Calculated properties

formula; symmetry; system; lab value; method; remark; mean atomic volume [Å³/atom]
LaAlO3 (lanthanum aluminate); I4/mcm, tetragonal; -; LaAlO3 (Pm-3m): volume = 11.08 Å³/atom (diffraction); vdW-DF; -; 12
Ge2SiC; P-6m2; -; -; rVV10; -; 23
calcite-type gallium borate; R-3c, rhombohedral; +1.2% biaxial strain parallel to (0001); unstrained GaBO3 (R-3c): volume = 8.53 Å³/atom (100 K, diffraction); PET-MAD-S 1.6 (machine-learned potential); -; 9
Te11Se; C2, monoclinic; -2% biaxial strain parallel to (001); -; DFT (PBEsol); -; 31
PbMgSe2; P3m1, trigonal; -; -; PET-MAD-S 1.6 (machine-learned potential); -; 32
ZrSnS4; P-4m2; at 4 GPa; -; DFT (PBEsol); -; 20
HfGeSi2O8; Pmmm, orthorhombic; -; -; DFT (PBEsol); -; 10
SiO2 (silica); P6222, hexagonal; -1.2% biaxial strain parallel to (10-10); unstrained SiO2 (P6222): volume = 13.23 Å³/atom (diffraction); optB88-vdW; -; 14
WMo2; Fmmm; +1% uniaxial strain along [001]; -; DFT (PBEsol); -; 16
Ta2NbN3; P-6; +2% biaxial strain in the (10-10) plane; -; DFT (PBEsol); -; 12
WMoS4; Pm; -; -; MACE-MPA-0+D3(BJ) (machine-learned potential); -; 18
Y2CdTe4; Fd-3m, cubic; at 1.5 gigapascals; -; SevenNet-l3i5 (machine-learned potential); -; 35
Al4PAs2Sb; R3m, rhombohedral; [0001] axis strained uniaxially by +0.5%; -; MACE-MPA-0 (machine-learned potential); -; 24
Zr2PdNi; P4/mmm, tetragonal; -; -; EAM (force field); doubtful: it relaxed to a cell whose proportions differ from the given one's by over 8%; 18
ordered In0.25Ga0.75N; Pm, monoclinic; [010] axis strained uniaxially by +2%; -; PET-OMAD-S (machine-learned potential); -; 12
ordered Sn0.5Si0.5C; P-4m2, tetragonal; -; -; PET-OMat-S (machine-learned potential); -; 13
In3AsSb2; I-4m2, tetragonal; -0.75% biaxial strain parallel to (100); -; DFT (PBEsol); -; 32
rock salt potassium fluoride; -; -; volume = 19.11 Å³/atom (diffraction); DFT (PBEsol); -; 19
InGaNAs; P3m1, trigonal; [0001] axis strained uniaxially by +3%; -; PET-MAD-S 1.6 (machine-learned potential); -; 19
ordered Sn0.25Si0.25Ge0.5; R3m, rhombohedral; -2% biaxial strain parallel to (0001); -; DFT (PBE); -; 25
HfZrCN; R3m, rhombohedral; -; -; PET-OMAD-S (machine-learned potential); -; 12
Sn3S4Se2; P3m1, trigonal; -; -; PET-MAD-S 1.6+D3(BJ) (machine-learned potential); -; 24
Pd2Ge; P63/mmc, hexagonal; -; -; SevenNet-l3i5 (machine-learned potential); -; 15
GaAlO3; Cm, monoclinic; -; -; SevenNet-0+D3(BJ) (machine-learned potential); -; 10